Calculated properties

compound; space group; case; theory; remark; result; expt.
BaMn2Sb2; I4/mmm, #139; -; DFT (r2SCAN); "not the ground state; doubtful: it relaxed to a cell whose proportions differ from the given one's by over 8%"; lowest optical phonon frequency at Γ (imaginary shown as negative) 68.20 cm⁻¹; -
LuHfGe4; Pm, #6; -; SCAN+rVV10; doubtful: the cell isn't fully relaxed; formation energy from the elements -0.6 eV per atom; -
silver(I) nitrate; R-3c, #167; -; hybrid DFT (HSE06); -; calculated band gap Eg 3.4 eV; -
CaPd2Zn2; I4/mmm, #139; -; DFT (r2SCAN); -; lowest optical phonon frequency at Γ (imaginary shown as negative) 70.66 cm⁻¹; -
Hf3Fe2Ni; P4/mmm, #123; +3% uniaxial strain along [100], other dimensions held; DFT-PBEsol; -; "mean density of states in a window of roughly ±0.2 eV centred on EF 0.870 states/eV per atom; applied uniaxial stress (σ > 0 for tension) 8.118 GPa"; -
TiCuAl3; P3m1; -; hybrid DFT (HSE06); without LO-TO splitting; ω_max(Γ) 368 cm⁻¹; -
Mg4AuIn; I422, #97; -; DFT (r2SCAN); -; "D_calc 5.219 g/cm^3; average nearest-neighbor distance ⟨dNN⟩ 2.874 Å; unit cell dimension a 6.821 Å; unit-cell edge length c 5.594 Å; mean distance between the indium site and the 10 closest atoms 2.889 Å"; -
NbSi3C3Sn; Pm; -; DFT-PBEsol; -; mean atomic volume 14 Å³ per atom; -
Y2Zr3Zn2; R3m, #160; on the lattice of La2Zr3Zn2; hybrid DFT (HSE06); -; calculated band gap Eg 0.0 eV; -
ordered Ge0.25Si0.75; P-4m2, #115; +1.5% biaxial strain in the (001) plane; Tersoff (force field); -; "strain energy 4.144 meV per atom; mean in-plane normal stress in the tension-positive convention 2.122 GPa"; -
Pb2Te3; R-3m, #166; -; rVV10; -; mean density of states in a window of roughly ±0.2 eV centred on EF 0.926 states/eV per atom; -
Zr2AlN; R-3m; on the lattice of Zr2InN; DFT-PBEsol; -; calculated band gap Eg 0.0 eV; -
ordered Ga1.5Al0.5NP; P3m1, #156; -0.75% uniaxial strain along [11-20]; DFT-PBEsol; -; calculated band gap Eg 0.0 eV; -
BaGaSi; P4/nmm, #129; -; MACE-MPA-0 (machine-learned potential); -; maximum phonon frequency at Γ (simulation cell) 228.4 cm⁻¹; -
Pd2Al; I4/mmm; -; hybrid DFT (HSE06); -; mean atomic volume 14 Å³ per atom; -
CuAuIn4; P4/mmm, #123; -; HSEsol; -; lowest optical phonon frequency at Γ (imaginary shown as negative) 69.93 cm⁻¹; -
Mg3BN3; P63/m; at 12 GPa; DFT (r2SCAN); -; "unit cell dimension a 5.909 Å; unit-cell edge length c 4.328 Å; D_calc 3.192 g/cm^3; average nearest-neighbor distance ⟨dNN⟩ 1.714 Å; minimum distance from N to its nearest neighbors 1.485 Å; maximum first-shell N–neighbour separation r_max 1.485 Å"; Mg3BN3 (hexagonal, Mg3BN3(I), low-pressure phase, P63/mmc): density = 2.4 g/cm³ (calculated from lattice parameters)
NdTeF; Cmme, #67; -; B1WC; -; net magnetic moment μ 0.0 μB per atom; -
orthorhombic tridymite (silicon dioxide); C2221, #20; -1% biaxial strain in the (001) plane; DFT (r2SCAN); -; mean atomic volume 15 Å³ per atom; unstrained SiO2 (C2221): volume = 15.08 Å³/atom (diffraction)
Zr2MnRh; P4/mmm; -; DFT (r2SCAN); -; mean atomic volume 17 Å³ per atom; -
Cs2CdSnCl6; Fm-3m, #225; -; DFT-PBEsol; without LO-TO splitting; ω_max(Γ) 267 cm⁻¹; -
SrBe2PAs; I4mm; -; DFT-PBEsol; -; "unit cell dimension a 3.710 Å; unit-cell edge length c 12.50 Å; D_calc 4.081 g/cm^3; average nearest-neighbor distance ⟨dNN⟩ 2.435 Å"; -
ScZrRuCo; P4mm, #99; -1.2% biaxial strain in the (100) plane; hybrid DFT (HSE06); -; calculated band gap Eg 0.0 eV; -
InMoO4F; C2/m; +3% uniaxial strain along [001], other dimensions held; DD-r2SCANH; -; calculated direct band gap 7.531 eV; -